Calculated properties

PET-OMat-S (machine-learned potential) predicts that tetragonal Sr2Au3Zn4Sn (P-4m2, no. 115) has a G_VRH of 16.27 GPa, a Young's modulus E in the Hill approximation of 44.72 GPa, a c11 of 75.37 GPa, a c12 of 44.91 GPa, a c13 of 51.48 GPa and a c33 of 89.41 GPa.

r²SCAN gives monoclinic HgZn2CdS4 (Pm, no. 6) a G_VRH of 23.05 GPa, a Young's modulus E in the Hill approximation of 61.98 GPa, a Γ-point frequency of the computational cell's topmost phonon branch of 329.0 cm⁻¹, a ΔH_mix relative to HgZn3S4 (Amm2) and HgCd3S4 (Amm2) of 18.57 meV per atom, an isotropic Poisson ratio (VRH) of 0.345 and a polycrystalline longitudinal sound velocity of 4.288 km s⁻¹.

PET-OMat-S (machine-learned potential) gives HfTiNbSi6 (Imm2) a G_VRH of 67.86 GPa, a Young's modulus E in the Hill approximation of 174.8 GPa, an isotropic Poisson ratio (VRH) of 0.288, a polycrystalline longitudinal sound velocity of 6.190 km s⁻¹, a transverse acoustic velocity vT in polycrystalline form of 3.379 km s⁻¹ and a Debye temperature from elastic wave velocities of 453.5 K.

PET-MAD-S 1.6 (machine-learned potential) gives monoclinic Ga7P3As2Sb2 (Cm, no. 8) a G_VRH of 41.56 GPa, a Young's modulus E in the Hill approximation of 102.4 GPa, an isotropic Poisson ratio (VRH) of 0.232 and a calculated Vickers hardness (empirical relation) of 6.276 GPa.

PET-MAD-S 1.6 (machine-learned potential) gives monoclinic RuOsTe2Se2 (C2, no. 5) a G_VRH of 77.55 GPa, a Young's modulus E in the Hill approximation of 189.2 GPa, a Γ-point frequency of the computational cell's topmost phonon branch of 258.3 cm⁻¹, a ΔH_mix relative to OsTeSe (P2/m) and RuTeSe (P2/m) of -0.806 meV per atom, an isotropic Poisson ratio (VRH) of 0.220 and a polycrystalline longitudinal sound velocity of 4.839 km s⁻¹.

r²SCAN predicts that tetragonal HgZnTe2 (I-42d, no. 122) has a G_VRH of 19.17 GPa, a Young's modulus E in the Hill approximation of 50.32 GPa, a c11 of 60.96 GPa, a c12 of 37.07 GPa, a c13 of 36.82 GPa and a c33 of 59.49 GPa.

PET-OMat-S (machine-learned potential) gives triclinic Mn2FePtNi4Pd4 (P1, no. 1) a G_VRH of 75.58 GPa, a Young's modulus E in the Hill approximation of 195.5 GPa, a Γ-point frequency of the computational cell's topmost phonon branch of 260.6 cm⁻¹, a ΔH_mix relative to Mn2FePtNi8 (Cm) and Mn2FePtPd8 (Cm) of 40.07 meV per atom, an isotropic Poisson ratio (VRH) of 0.293 and a polycrystalline longitudinal sound velocity of 4.949 km s⁻¹.

PBEsol predicts that AgInTiS3 (Cmcm) has a G_VRH of 25.83 GPa, a Young's modulus E in the Hill approximation of 67.95 GPa, an isotropic Poisson ratio (VRH) of 0.315, a polycrystalline longitudinal sound velocity of 4.433 km s⁻¹, a transverse acoustic velocity vT in polycrystalline form of 2.302 km s⁻¹ and a Debye temperature from elastic wave velocities of 278.8 K.

PBEsol predicts that tetragonal Cs2InBr5 (P4/mmm, no. 123) has a G_VRH of 5.07 GPa, a Young's modulus E in the Hill approximation of 13.14 GPa, a c11 of 20.00 GPa, a c12 of 1.80 GPa, a c13 of 5.02 GPa and a c33 of 40.28 GPa.

PET-OMat-S (machine-learned potential) predicts that Cs2BaZnCdS4 (Cm) has a G_VRH of 9.85 GPa, a Young's modulus E in the Hill approximation of 24.97 GPa, a Γ-point frequency of the computational cell's topmost phonon branch of 290.7 cm⁻¹, a ΔH_mix relative to Cs2BaZn2S4 (C2/m) and Cs2BaCd2S4 (C2/m) of 8.484 meV per atom, an isotropic Poisson ratio (VRH) of 0.268 and a polycrystalline longitudinal sound velocity of 2.777 km s⁻¹.

MACE-MPA-0 (machine-learned potential) gives cubic MnFeAl2 (Fm-3m, no. 225) a G_VRH of 52.40 GPa, a Young's modulus E in the Hill approximation of 134.8 GPa, a c11 of 129.1 GPa, a c12 of 92.74 GPa, a c44 of 102.7 GPa and an isotropic Poisson ratio (VRH) of 0.286.

SevenNet-0 (machine-learned potential) predicts that orthorhombic Ti4Au4Al3In (Imm2, no. 44) has a G_VRH of 28.56 GPa, a Young's modulus E in the Hill approximation of 80.20 GPa, a Γ-point frequency of the computational cell's topmost phonon branch of 302.9 cm⁻¹, a ΔH_mix relative to TiAuAl (P63/mmc) and TiAuIn (P63/mmc) of -4.644 meV per atom, an isotropic Poisson ratio (VRH) of 0.404 and a polycrystalline longitudinal sound velocity of 4.300 km s⁻¹.

r²SCAN predicts that triclinic CuAgHPS4 (P1, no. 1) has a G_VRH of 18.41 GPa, a Young's modulus E in the Hill approximation of 47.40 GPa, a ΔH_mix relative to Ag2HPS4 (P1) and Cu2HPS4 (P1) of 0.244 meV per atom, an isotropic Poisson ratio (VRH) of 0.287, a polycrystalline longitudinal sound velocity of 4.056 km s⁻¹ and a transverse acoustic velocity vT in polycrystalline form of 2.216 km s⁻¹.

MACE-MPA-0 (machine-learned potential) gives hexagonal Hf6CoZn2 (P-62m, no. 189) a G_VRH of 41.15 GPa, a Young's modulus E in the Hill approximation of 109.4 GPa, a c11 of 159.6 GPa, a c12 of 81.99 GPa, a c13 of 86.50 GPa and a c33 of 133.5 GPa.

EAM (force field) gives monoclinic Mo5Al (C2/m, no. 12) a G_VRH of 92.95 GPa, a Young's modulus E in the Hill approximation of 240.7 GPa, an isotropic Poisson ratio (VRH) of 0.295, a polycrystalline longitudinal sound velocity of 6.016 km s⁻¹, a transverse acoustic velocity vT in polycrystalline form of 3.244 km s⁻¹ and a Debye temperature from elastic wave velocities of 428.9 K.

MACE-MPA-0+D3(BJ) (machine-learned potential) predicts that orthorhombic Ga12Sn3Sb6Te2S (Fmm2, no. 42) has a G_VRH of 18.85 GPa, a Young's modulus E in the Hill approximation of 50.14 GPa, a Γ-point frequency of the computational cell's topmost phonon branch of 229.8 cm⁻¹, a ΔH_mix relative to Ga4SnSb2Te (Fmm2) and Ga4SnSb2S (Fmm2) of 2.123 meV per atom, an isotropic Poisson ratio (VRH) of 0.330 and a polycrystalline longitudinal sound velocity of 3.705 km s⁻¹.

PET-OMat-S (machine-learned potential) gives cubic Fe13Sn3 (Pm-3m, no. 221) a G_VRH of 45.89 GPa, a Young's modulus E in the Hill approximation of 120.9 GPa, a c11 of 129.7 GPa, a c12 of 100.4 GPa, a c44 of 93.86 GPa and a Γ-point frequency of the computational cell's topmost phonon branch of 277.2 cm⁻¹.

MACE-MPA-0+D3(BJ) (machine-learned potential) predicts that In2Sb4Te9 (Cm) has a G_VRH of 14.03 GPa, a Young's modulus E in the Hill approximation of 36.96 GPa and an isotropic Poisson ratio (VRH) of 0.317.

PET-OMat-S (machine-learned potential) gives rhombohedral BeZn4S3Te2 (R3m, no. 160) a G_VRH of 26.01 GPa, a Young's modulus E in the Hill approximation of 67.68 GPa, a c11 of 89.18 GPa, a c12 of 41.02 GPa, a c13 of 32.72 GPa and a c33 of 120.5 GPa.

PBEsol predicts that tetragonal LaAgO (P4/nmm, no. 129) has a G_VRH of 23.32 GPa, a Young's modulus E in the Hill approximation of 62.70 GPa, a c11 of 112.5 GPa, a c12 of 46.62 GPa, a c13 of 48.42 GPa and a c33 of 94.07 GPa.

MACE-MPA-0+D3(BJ) (machine-learned potential) predicts that triclinic AgGaP2Se5S (P1, no. 1) has a G_VRH of 16.30 GPa, a Young's modulus E in the Hill approximation of 42.29 GPa, a Γ-point frequency of the computational cell's topmost phonon branch of 503.3 cm⁻¹, a ΔH_mix relative to AgGaP2S6 (C2) and AgGaP2Se6 (C2) of 1.986 meV per atom and an isotropic Poisson ratio (VRH) of 0.298.

MACE-MPA-0 (machine-learned potential) predicts that monoclinic W3SeO12 (C2, no. 5) has a G_VRH of 84.45 GPa, a Young's modulus E in the Hill approximation of 205.6 GPa, a Γ-point frequency of the computational cell's topmost phonon branch of 982.7 cm⁻¹, a ΔH_mix relative to SeO3 (P6322) and WO3 (P6322) of -4.583 meV per atom, an isotropic Poisson ratio (VRH) of 0.217 and a polycrystalline longitudinal sound velocity of 5.657 km s⁻¹.

PBEsol predicts that CsTlO2 (C2/m) has a G_VRH of 25.91 GPa, a Young's modulus E in the Hill approximation of 70.08 GPa, a c11 of 120.9 GPa, a c12 of 79.45 GPa, a c13 of 44.34 GPa and a c33 of 135.5 GPa.

PBEsol predicts that YAuGe (Cmc21) has a G_VRH of 53.09 GPa, a Young's modulus E in the Hill approximation of 136.2 GPa, an isotropic Poisson ratio (VRH) of 0.283, a polycrystalline longitudinal sound velocity of 4.232 km s⁻¹, a transverse acoustic velocity vT in polycrystalline form of 2.330 km s⁻¹ and a Debye temperature from elastic wave velocities of 283.4 K. Experimentally, YAuGe (P63mc) has a Debye temperature of 289 K (calorimetric, T^3 term of the low-temperature specific heat).